CdZn2O3 (P3m1)
functional: ωB97X
volume per atom: 14 Å3/atom

tetragonal dihafnium silicide (I4/mcm, #140), under uniaxial strain of -2% in the [110] direction
functional: r2SCAN
volume per atom: 18 Å3/atom

rhombohedral Ga4AlPAs4 (R3m, #160), -2.25% biaxial strain in (0001), no Poisson relaxation
functional: r2SCAN
energy relative to the unstrained structure: 14.36 meV per atom
average in-plane stress (tensile positive): -4.829 GPa

monoclinic SnPb3S2Se2 (Cm, #8)
functional: PBEsol
volume per atom: 27 Å3/atom

hexagonal lanthanum oxide (P-3m1, #164), +1.2% shear, axes [0001] and [11-20]
functional: r2SCAN
softest optical mode frequency at q = 0 (negative if unstable): 101.3 1/cm
isotropic average of the lattice thermal conductivity tensor at 300 K: 3.903 W/m·K
lattice thermal conductivity perpendicular to the c axis at 300 K: 4.012 W/m·K
lattice contribution to the c-axis thermal conductivity at 300 K: 3.687 W/m·K
mean phonon thermal conductivity κph at 300 K, excluding phonon-isotope scattering: 3.905 W/m·K

RuNi2Al2Ge (I4/mmm)
functional: PBEsol
remark: doubtful: the cell and its end members may not have kept one structure
mixing energy relative to RuNi2Al3 and RuNi2Ge3 in the P4/mmm structure: -13.25 meV per atom

trigonal CdZn2Se2Te (P3m1, #156)
functional: MN12-SX
theoretical bandgap: 0.7 eV

MgGd3O (Pm-3m)
functional: HSE06
remark: not the ground state
E_f: -1.1 eV atom⁻¹

W2Cr3Mo (Amm2)
functional: HSE06
volume per atom: 14 Å3/atom

Mg2SCl2 (R-3m)
functional: rev-vdW-DF2
bulk elastic modulus: 31 GPa

orthorhombic Mn2InB2 (Cmmm, #65)
functional: PBEsol
softest optical mode frequency at q = 0 (negative if unstable): 95.22 1/cm

hexagonal NbRuGe (P-6m2, #187)
functional: rMS-RPBEl
volume per atom: 15 Å3/atom

Cu3Au-type Pt3Pb
functional: MS-B86bl
density of states within about 0.2 eV of the Fermi energy: 0.306 states/eV per atom
average Fermi velocity: 3.066 10⁵ m/s

Mg2ZrIn5 (C222)
functional: vdW-DF2
E_f: 0.0 eV atom⁻¹

Ca2SbF (Pmmn)
functional: PBEsol
softest optical mode frequency at q = 0 (negative if unstable): 57.27 1/cm

cubic VTaNbIr (F-43m, #216), lattice parameters set to TiTaNbIr values
functional: optB88-vdW
remark: doubtful
average Fermi velocity: 2.593 10⁵ m/s

Ag3Co3Se5S (Cm)
functional: B3PW91
theoretical bandgap: 0.9 eV

ZrRh2 (P63/mmc)
functional: r2SCAN
E_f: -0.8 eV atom⁻¹

RuB2 (Pmmn), +1% biaxial strain in the (010) plane, other dimensions held
functional: PBEsol
electron-phonon coupling strength λ: 0.406
mean free path of electrons at 300 K: 7.608 nm
expt.: unstrained RuB2 (Pmmn): electron–phonon coupling constant = 0.37 (polycrystal, by McMillan's formula, McMillan formula)

monoclinic Pb2ZnSeS2 (C2/c, #15)
functional: r2SCAN
volume per atom: 24 Å3/atom

orthorhombic indium monotelluride (Immm, #71)
functional: r2SCAN+rVV10
volume per atom: 30 Å3/atom
expt.: InTe (Fm-3m): volume = 29.22 Å³/atom (diffraction)

orthorhombic Rb2Li2HfSe4 (C222, #21)
functional: LDA
conduction-band effective mass: 0.51 m₀

Ta2NbMoP4 (Pmm2)
functional: HSE06
theoretical bandgap: 0.0 eV

rhombohedral Cu2RuBr6 (R-3, #148)
functional: r2SCAN+rVV10
softest optical mode frequency at q = 0 (negative if unstable): -34.99 1/cm